DFT results

When ScNi2Ga [Fm-3m] is calculated with DFT (r2SCAN), the modulus of rigidity (G) is 56.6 GPa and the E-modulus is 150 GPa. We ran hybrid DFT (HSE06) on Cs2CeI6 [Fm-3m, no. 225] and found that its calculated VBM–CBM gap is 1.79 eV. When LiHoSe2 [R-3m, no. 166] is calculated with DFT (r2SCAN) (remark: 4f moments left out), the total magnetic moment per atom is 0.00 μB per atom. When Na13Ca2U2P3 [R-3m, no. 166] is calculated with DFT (r2SCAN), the V/N is 35.5 Å³ per atom. When Bi2CuMnO6 [P21/c] is calculated with DFT (r2SCAN), the V/N is 11.8 Å³ per atom. When Li2MgSiSe4 [I-4, no. 82] is calculated with r²SCAN+rVV10, the crystallographic density D_x is 3.39 g/cm3, the decomposition energy ΔE_d (compound minus competing phases) is 5 meV atom⁻¹ and the cohesive energy is 3.71 eV per atom. When EuZr2NbN4 [P63/mmc, no. 194] is calculated with DFT (r2SCAN), the formation energy is -1.64 eV per atom. We ran DFT (r2SCAN) on CaCO3 [P21, no. 4] and found that its calculated VBM–CBM gap is 5.62 eV. We ran DFT (r2SCAN) on ScSnB2 [P3m1, no. 156] and found that its crystallographic density D_x is 5.38 g/cm3, its decomposition energy ΔE_d (compound minus competing phases) is 138 meV atom⁻¹, its cohesive energy is 5.46 eV per atom and its N(E_F) is 0.33 per eV per atom. We ran DFT (r2SCAN) on LiVF6 [C2/m, no. 12] and found that its crystallographic density D_x is 2.82 g/cm3, its decomposition energy ΔE_d (compound minus competing phases) is -57 meV atom⁻¹ and its cohesive energy is 4.48 eV per atom. We ran DFT (r2SCAN) on YH3 [Pm-3m, no. 221] and found that its calculated lowest direct bandgap is 3.22 eV. Experimentally, YH3 (P-3c1) has a band gap of 2.45 eV. When LiAlTe2 [Pna21] is calculated with hybrid DFT (HSE06), the calculated VBM–CBM gap is 3.15 eV. We ran r²SCAN+rVV10 on (H3O)2Ca(SO4)2 [C2, no. 5] and found that its calculated lowest direct bandgap is 5.34 eV. We ran r²SCAN+rVV10 on Sr(OH)2·H2O [Cm, no. 8] and found that its calculated lowest direct bandgap is 5.10 eV. We ran DFT (r2SCAN) on Mo3Ru [Pm-3n, no. 223] and found that its total magnetic moment per atom is 0.00 μB per atom. When NaLi2As [P-3m1, no. 164] is calculated with r²SCAN+rVV10, the total magnetic moment per atom is 0.00 μB per atom. When Cs2NaUBr6 [Fm-3m, no. 225] is calculated with r²SCAN+rVV10, the V/N is 37.2 Å³ per atom. We ran r²SCAN+rVV10 on RbBr3 [I4/mcm, no. 140] and found that its formation energy is -1.02 eV per atom. When RbBr3 (Pnma) is measured, the formation enthalpy is -1.084 eV/atom (298 K). We ran hybrid DFT (HSE06) on LiAg2FeF6 [Fm-3m, no. 225] and found that its formation energy is -2.13 eV per atom. We ran r²SCAN+rVV10 on LuBi2U3Te3 [P63/mcm, no. 193] and found that its total magnetic moment per atom is 1.07 μB per atom. When LaZn5 [P6/mmm] is calculated with DFT-PBE, the formation energy is -0.31 eV per atom. In experiments on it, the formation enthalpy is -188.4 kJ/mol (powder, 298 K, solution calorimetry in liquid tin). We ran DFT (r2SCAN) on HfZr5Pt3 [Fmmm] and found that its V/N is 20.2 Å³ per atom. We ran r²SCAN+D4 on BiSbCl6 [P21, no. 4] and found that its total magnetic moment per atom is 0.00 μB per atom. When In2CrAsTe3 [R3m, no. 160] is calculated with r²SCAN+rVV10, the formation energy is -0.39 eV per atom. When NaSbO2 [C2/c, no. 15] is calculated with DFT (r2SCAN), the bulk modulus K is 37 GPa. When LaZnGeH [P4/nmm, no. 129] is calculated with DFT-PBE, the V/N is 17.4 Å³ per atom. When LiReN2 [P63/mmc] is calculated with hybrid DFT (HSE06), the calculated lowest direct bandgap is 2.93 eV. We ran DFT (r2SCAN) on Ba2IrCd [P63/mmc] and found that its total magnetic moment per atom is 0.00 μB per atom. When NaTl4O2Br [C2/c, no. 15] is calculated with r²SCAN+rVV10, the calculated VBM–CBM gap is 0.87 eV. When Ra2TiReO6 [C2, no. 5] is calculated with r²SCAN+U, the crystallographic density D_x is 9.62 g/cm3 and the decomposition energy ΔE_d (compound minus competing phases) is 36 meV atom⁻¹. When TiRhGa [P63/mmc] is calculated with DFT (r2SCAN), the formation energy is -0.76 eV per atom. We ran DFT (r2SCAN) on Be2Sb2O7 [P-1] and found that its calculated lowest direct bandgap is 3.48 eV.